DFT results

At the r²SCAN+rVV10 level, nickel aluminum germanide (Ni2AlGe2) (#156) shows a bulk modulus of 142 GPa. According to r²SCAN, ScHf2Ir2PtSb3 (#156) has a bulk modulus of 152 GPa. At the r²SCAN level, Be7GeN6 (#21) shows a bulk modulus of 221 GPa. At the r²SCAN+U level, yttrium titanium oxide (YTiO3) (#2) shows a bulk modulus of 149 GPa. When YTiO3 (orthorhombic perovskite (GdFeO3 type), Pnma) is measured, the bulk modulus is 163 GPa (295 K, synchrotron powder XRD in diamond-anvil cell). At the r²SCAN+rVV10 level, ordered Hg0.75Zn0.25S (#31) shows a bulk modulus of 66 GPa. At the PBEsol level, V4WB2P2 (#64) shows a bulk modulus of 238 GPa. According to r²SCAN, LaOSe (I41/acd) has a bulk modulus of 88 GPa. At the r²SCAN+rVV10 level, the Cs-Ag-Pb compound Cs7AgPb8 (#205) shows a bulk modulus of 13 GPa. At the r²SCAN level, the Ca-Pr-Zn compound CaPr3Zn2 (#123) shows a bulk modulus of 36 GPa. According to r²SCAN+rVV10, CH2B3N3 (#25) has a bulk modulus of 115 GPa. According to r²SCAN, ScSbTe3 (#160) has a bulk modulus of 25 GPa. At the r²SCAN level, BiInP2S6 (R3) shows a bulk modulus of 12 GPa. At the r²SCAN level, the K-Pd compound K2Pd (#139) shows a bulk modulus of 14 GPa. At the r²SCAN+rVV10 level, La2CuSbSe5 (#62) shows a bulk modulus of 57 GPa. At the r²SCAN level, silver scandium vanadium telluride (AgScV2Te4) (#160) shows a bulk modulus of 56 GPa. At the r²SCAN level, titanium tantalum boride (TiTaB2) (#47) shows a bulk modulus of 247 GPa.